Computed values

hexagonal LiC₈ (lithium carbide) [P6/mmm] by r²SCAN => atomic volume 8.7 Å³/atom
Ca2Zr3O8 [C2/m] by r²SCAN => atomic volume 14.3 Å³/atom
monoclinic ordered Hg₀.₇₅Cd₁.₂₅AsBr [P2/m] by r2SCAN+rVV10 => atomic volume 28.9 Å³/atom
hexagonal TiNb₂AlB₈ (titanium niobium aluminum boride) [P6/mmm] by r²SCAN => atomic volume 8.9 Å³/atom
hexagonal Na-Hg compound NaHg₈ [P6/mmm] by r²SCAN => atomic volume 25.7 Å³/atom
tetragonal PaNTe [P4/nmm] by r2SCAN+D4 => atomic volume 22.0 Å³/atom
Fe2OsAl2Si3 [P-1] by r²SCAN => atomic volume 12.8 Å³/atom
cubic ordered Ba₁.₈₇₅Sr₀.₁₂₅BiAlO₆ [F4̄3m] by r2SCANh => atomic volume 13.2 Å³/atom
cubic Mg-Ni-Al compound MgNi₂Al [Fm3̄m] by r²SCAN => atomic volume 12.5 Å³/atom
Si3C13 [P2] by r2SCAN+rVV10 => atomic volume 8.8 Å³/atom
BiInN2 [Pnma] by r2SCAN+rVV10 => atomic volume 17.0 Å³/atom
hexagonal (SF₃)(BF₄) [P6₃mc] by r2SCAN+D3 => atomic volume 15.8 Å³/atom [experiment: (SF3)(BF4) (Pnma): volume = 13.77 Å³/atom (diffraction)]
tetragonal LuScPt₂Sb₂ (lutetium scandium platinum antimonide) [P4̄m2] by r²SCAN => atomic volume 22.1 Å³/atom
orthorhombic BaB₄O₇ [Pnma] by r²SCAN => atomic volume 8.9 Å³/atom
trigonal Na₂Cd₃SnO₆ (sodium cadmium tin oxide) [P3₁12] by HSE => atomic volume 12.7 Å³/atom
rhombohedral SnSe (tin selenide) [R3̄m] by r2SCAN+rVV10 => atomic volume 28.7 Å³/atom [experiment: SnSe (Fm-3m): volume = 27.27 Å³/atom (diffraction)]